Simulation summary

crystal; symmetry; case; theory; remark; result; measured
Mg3Cd4HgTe8; No. 6; -; HSE06@PBE; -; theoretical energy gap 1.7 eV; -
Na2Ti2Sb2O; I4/mmm; +2.4% biaxial strain in the (001) plane; MS2; -; total magnetic moment per atom 0.2 Bohr magnetons per atom; -
LiO; No. 131; -; GGA-PBEsol; -; mean atomic volume 10 Å3/atom; LiO (P63/mmc): volume 8.47 Å³/atom (diffraction)
NaBiF6; No. 225; using the NaSbF6 cell parameters; GLLB-SC; doubtful: the pseudopotential, basis or grid may have caused an error; electron band mass 2.72 m_0; -
In2AlSb3; No. 164; -; GGA-PBEsol; -; mean atomic volume 26 Å3/atom; -
SrCaSn2O6; Fm-3m; -; MACE-MPA-0 (machine-learned potential); -; formation enthalpy -2.3 eV atom⁻¹; -
YInAlN3; P-3m1; P-3m1 order with 33% unlike pairs; GGA-PBEsol; -; theoretical energy gap 1.3 eV; -
GaAlBi2; P-4m2; -; optB88-vdW; -; theoretical energy gap 0.0 eV; -
Ti6GaSn; No. 187; -; SevenNet-l3i5 (machine-learned potential); -; C44 28.49 GPa; -
SnZnTe2; -; two-dimensional structure, in-plane εxx = εyy = -1.5%; GGA-PBE; -; "hole effective mass (harmonic mean over directions) 0.187 m_0; E_strained − E_unstrained 3.542 meV per atom; average in-plane stress σ2D (+ tensile, − compressive) -0.946 N/m"; -
LiAgGeS3; P21; +2% biaxial strain in the (001) plane, other dimensions held; revPBE+D3(BJ); -; "E_strained − E_unstrained 4.798 meV per atom; direction-averaged in-plane stress σip (positive for tension) 1.842 GPa"; -
W4S7Te; No. 156; uniaxially strained by +1.5% along [11-20]; PET-OMAD-S+D3(BJ) (machine-learned potential); -; mean atomic volume 17 Å3/atom; -
GaSe; -; two-dimensional structure; HSE06@PBE; -; IP 6.0 eV; -
InGaAl2P4; No. 6; +4.5% shear, axes [001] and [100]; PBE0@PBE; -; theoretical energy gap 2.7 eV; -
Sb; Pm-3m; -; PBEsol+D3(BJ); -; mean atomic volume 28 Å3/atom; volume 31.55 Å³/atom (diffraction)
CoAg2Cu5; No. 156; -; r²SCAN; -; "D(E) averaged from about 0.2 eV below to about 0.2 eV above EF 0.390 states/eV per atom; DOS spin polarization near EF -27.37 %; maximum local spin moment 2.014 Bohr magnetons"; -